DFT results

With PET-MAD-S 1.6 (machine-learned potential), we obtain for Zn2Sn2SSe2Te (Pmm2) a volume of 23.6 Å^3/atom.
With GGA-PBEsol, we obtain for MgMn2Hg2Te5 (Imm2) (remark: not the ground state) a volume of 32.4 Å^3/atom.
Calculations on B2NP (R3m) with r2SCAN-L yield a volume of 8.8 Å^3/atom.
Calculations on epsilon-dititanium nitride with HSE yield a volume of 12.1 Å^3/atom. Measurements on it find a volume of 12.37 Å³/atom (diffraction).
Calculations on HfNbWAl9 (Fmm2) with PET-OMAD-S (machine-learned potential) yield a volume of 15.7 Å^3/atom.
Calculations on Zn3SSeTe (Cm) with SevenNet-0 (machine-learned potential) yield a volume of 24.3 Å^3/atom.
Calculations on YNiB2 (Amm2) with r²SCAN yield a volume of 13.6 Å^3/atom.
With HSE, we obtain for L12 Ni3Co (Pm-3m) (+2.4% biaxial strain in the (001) plane) (remark: doubtful: the cells may be in different spin or electronic states, so their differences needn't come from the stated change) a volume of 11.1 Å^3/atom.
Calculations on B3 aluminum phosphide (+1.5% biaxial strain in the (111) plane) with WC yield a volume of 21.1 Å^3/atom.
Calculations on Ti6PdPt (Pm-3) (+0.75% biaxial strain in the (110) plane) with PET-OMat-S (machine-learned potential) yield a volume of 16.2 Å^3/atom.
With HSE, we obtain for CaNi2P2 (I4/mmm) a volume of 14.0 Å^3/atom.
With MACE-MPA-0 (machine-learned potential), we obtain for HfCoPt2 (P4/mmm) a volume of 15.2 Å^3/atom.
With GGA-PBEsol, we obtain for NbMo3 (P4_2/mmc) a volume of 16.1 Å^3/atom.
With LDA, we obtain for wurtzite gallium phosphide (P6_3mc) a volume of 20.1 Å^3/atom. Experiment gives GaP (F-43m) a volume of 20.24 Å³/atom (diffraction).
Calculations on K2CoF2Br2 (C2/m) with HISS yield a volume of 23.0 Å^3/atom.
Calculations on TiTaMoRu3 (P3m1) with GGA-PBEsol yield a volume of 14.8 Å^3/atom.
With LDA, we obtain for HfRu2B2 (I4/mmm) (at 4 GPa) a volume of 11.5 Å^3/atom.
Calculations on CaGaAlTe4 (P4/nbm) with GGA-PBEsol yield a volume of 30.0 Å^3/atom.
Calculations on ordered MgSe0.25Te0.75 (R3m) (-0.8% biaxial strain in the (0001) plane) with MACE-MPA-0 (machine-learned potential) yield a volume of 32.1 Å^3/atom.
Calculations on Ba2LaZrO6 (C2/m) with GGA-PBEsol yield a volume of 16.4 Å^3/atom.
With HSE, we obtain for PdPtAuCu2 (Cm) a volume of 14.4 Å^3/atom.
Calculations on Re3Sn (Pm-3n) with r²SCAN yield a volume of 16.0 Å^3/atom.
Calculations on Rh2Sn3Pb (Fmm2) (at 3 GPa) with WC yield a volume of 19.9 Å^3/atom.
With HSE, we obtain for Ti6Nb4CoPd (I4/mmm) a volume of 16.3 Å^3/atom.
With PET-OMat-S (machine-learned potential), we obtain for MgSn4SeTe4 (I4mm) a volume of 30.8 Å^3/atom.
Calculations on LaMnSi3 (I4mm) with r²SCAN yield a volume of 17.5 Å^3/atom.
With optB86b-vdW, we obtain for Sn2PtSSe5 (P3m1) (at 4 GPa) a volume of 21.7 Å^3/atom.
Calculations on Ag2CoSnS4 (I-42m) with GGA-PBEsol yield a volume of 21.4 Å^3/atom.
Calculations on HfRh2Cu (P4/mmm) with GGA-PBEsol yield a volume of 14.4 Å^3/atom.
Calculations on Cs2AuCl (Cmcm) (+2.4% biaxial strain in the (001) plane) with HSE yield a volume of 44.9 Å^3/atom.
Calculations on CdGe4Te5 (I4/mmm) with PET-OMat-S (machine-learned potential) yield a volume of 27.5 Å^3/atom.
Calculations on TaPbP (P4/nmm) with PET-MAD-S 1.6 (machine-learned potential) yield a volume of 20.3 Å^3/atom.